DFT results

formula  space group  case  method  remark  result  expt.
CuGaAl  F-43m  (110) surface, 6.1 Å film  PBE+D4  doubtful  N(E) within ~0.2 eV of EF 0.385 states/eV per atom  -
Nb₂SrBaO₆  #225  neutral Ba self-interstitial, 30-atom host supercell  PBE  -  N(E) within ~0.4 eV of EF 0.274 states/eV per atom  -
rutile germanium oxide  -  neutral Ge vacancy defect, 24-atom host supercell  WC  -  net μ_spin per cell 3.954 μ_B; largest local magnetic moment (spin contribution) 0.582 μ_B  -
Al₂CS(11-20) surface  #160  3.5 Å slab  r²SCAN+D3(BJ)  -  E_vac − E_CBM 2.80 eV  -
SnSi₇  #156  neutral Sn vacancy defect, 32-atom host supercell  PBEsol  -  N(E) within ~0.4 eV of EF 0.223 states/eV per atom  -
MoWSe₂Te₂  #187  neutral Se vacancy defect, vs. pure elements, 24 atoms/cell  PET-MAD-S 1.6 (machine-learned potential)  doubtful: it includes the strain energy of another functional's geometry  ΔEf 3.98 eV  -
TaHfSi(010) surface  #46  9.5 Å slab  PBE  -  N(E) within ~0.2 eV of EF 0.835 states/eV per atom  -
AgNaCl₂  #156  Cd-for-Na substitution (site 2 of 3), 11.1% Cd doping  vdW-DF-C09  doubtful: the moment doesn't fit the electron count, so bands are partly filled on this k-mesh  net μ_spin per cell 0.778 μ_B; largest local magnetic moment (spin contribution) 0.405 μ_B  -
PbTaSe₂  #187  W-for-Ta substitution, 11.1% W doping  r²SCAN  -  lattice parameter along the a axis 3.460 Å; lattice parameter c 9.428 Å; avg. dopant–NN distance (6 neighbors) 2.561 Å; relative variation of the volume per atom -0.344 %  -
Ta₃Hf₂(100) surface  #12  13.8 Å slab  PBEsol  -  WF 3.42 eV  -
L12 PtNi3  Pm-3m  (111) surface, 4.2 Å film  WC  -  magnetization M 0.65 μB per atom  -
ZrSiC2  P63mc  (11-20) surface, 8.2 Å film  PBEsol  -  surface energy 1.21 J/m²  -
PbF2  Fm-3m  (111) surface, 6.9 Å film  PBE  -  surface energy 0.17 J/m²  -
MoNbHf₂N₄  #187  -  PBE  -  N(E) within ~0.4 eV of EF 0.426 states/eV per atom  -
cubic perovskite potassium magnesium trifluoride  #221  -  PBE  -  cell volume per atom 13.2 Å³ per atom  volume = 12.70 Å³/atom (diffraction)
NbTiCN  #123  neutral N vacancy defect, 32-atom host supercell  r²SCAN  -  mean radial shift ⟨Δr⟩ of the defect's first neighbours (negative if inward) 0.108 Å; largest displacement magnitude among host-lattice atoms 0.124 Å  -